- Sr₂CN₂Cl₂ in #12, (010)-oriented surface, 8.5 Å film: PET-OMat-S (machine-learned potential) surface energy 0.40 J/m²
- KInTe₂ in #140: DFT (PBEsol) lattice constant a 8.562 Å, lattice constant c 7.278 Å; vs measured: a = 8.52, c = 7.39 Å
- tin triphosphide in #166, V_P[0], 32-atom cell, Sn-rich: PET-OMat-S (machine-learned potential) formation energy 1.21 eV
- Co₂NiSi₆ in #164: DFT (PBEsol) density of states within about 0.2 eV of the Fermi level 0.230 states/eV per atom
- gamma-platinum dibismuthide, (10-10)-oriented surface, 11.6 Å film: DFT (PBE) density of states within about 0.2 eV of the Fermi level 0.411 states/eV per atom
- ordered Mg₀.₇₅Zn₀.₂₅O in #221, V_Mg[0], 32-atom cell, from the pure elements: SevenNet-l3i5 (machine-learned potential) formation energy 7.02 eV
- NbMn in #166, (10-10)-oriented surface, 6.0 Å film: revPBE (remark: doubtful) density of states within about 0.2 eV of the Fermi level 1.240 states/eV per atom
- ordered Mg₀.₂Cd₀.₈S₀.₂Se₀.₈ in #44, (100)-oriented surface, 4.3 Å film: PBE+D3 (remark: doubtful: it includes the strain energy of another functional's geometry) surface energy 0.50 J/m²
- ordered W₀.₅Mo₀.₅Al₅ in #149, Zn_Al (site 4 of 5), 1 in 30: DFT (PBEsol) (remark: doubtful: it includes the strain energy of another functional's geometry) substitution energy 0.54 eV
- ordered Sc₀.₅In₀.₅N in #141, In_Sc[0], 32-atom cell, from the pure elements: DFT (PBEsol) formation energy 4.35 eV
- Nb₅VAs₂ in #115: DFT (r2SCAN) density of states within about 0.4 eV of the Fermi level 0.552 states/eV per atom, energy of mixing from V3As and Nb3As in the Pm-3n structure 37.46 meV/atom
- BiSb₃Se₂Te₄ in #8, free-standing 2D crystal, 2 layers: RPBE+D3 electron effective mass 0.09 electron masses
- Ge₂PBr in #31, free-standing 2D crystal, 2 layers: HSE06@PBE calculated band gap 1.63 eV
- ordered Sn₀.₅Ge₀.₅ in #51, (001)-oriented surface, 6.2 Å film, hydrogen-capped: DFT (PBEsol) electron affinity 4.25 eV
- beta-zirconium nitride chloride, free-standing 2D crystal, 1 layer: hybrid DFT (HSE06) calculated smallest direct gap 3.269 eV; vs measured: bulk ZrNCl (R-3m): smallest direct gap = 3.4 eV (at an unstated temperature, by optical absorption)
- ordered Sn₀.₂₅Ge₀.₂₅Si₀.₅O₂ in #2: rigid-ion Morse (force field) transverse speed of sound in a polycrystal 5.009 km/s, elastic Debye temperature 786.2 K
- Mo₃SeS₅ in #8, free-standing 2D crystal, 2 layers: vdW-DF-cx (remark: doubtful) electron affinity 4.07 eV
- TiRuO₄ in #113, V_Ru[0], 24-atom cell: DFT-LDA (remark: doubtful: the average over energy may be far from the value at the Fermi level itself, and can even change the other way) density of states within about 0.4 eV of the Fermi level 0.504 states/eV per atom
- rutile germanium dioxide in #136, (100)-oriented surface, 6.6 Å film: DFT (r2SCAN) calculated band gap 3.12 eV; vs measured: bulk GeO2 (rutile, P42/mnm): band gap = 4.68 eV
- TiPtSi₂ in #26, (010)-oriented surface, 6.6 Å film: optB86b-vdW (remark: doubtful) density of states within about 0.2 eV of the Fermi level 0.460 states/eV per atom
- ordered Zn₀.₇₅Cd₀.₂₅Te in #215: PET-OMAD-S (machine-learned potential) volume 29.5 Å³ per atom
- PtCuSn2 in Pnnm, (010) surface, 14.1 Å film: DFT-LDA (remark: doubtful: it includes the strain energy of another functional's geometry) surface energy 1.15 J/m²
- beta-ruthenium tetraphosphide in #2, V_P[0] (site 1 of 6), 30-atom cell: DFT (PBEsol) mean outward shift of the defect site's first shell of neighbours -0.018 Å, largest shift of a host atom 0.193 Å
- ordered Sn₀.₇₅Ge₀.₂₅O₂ in #21: DFT (PBEsol) static dielectric constant 10.6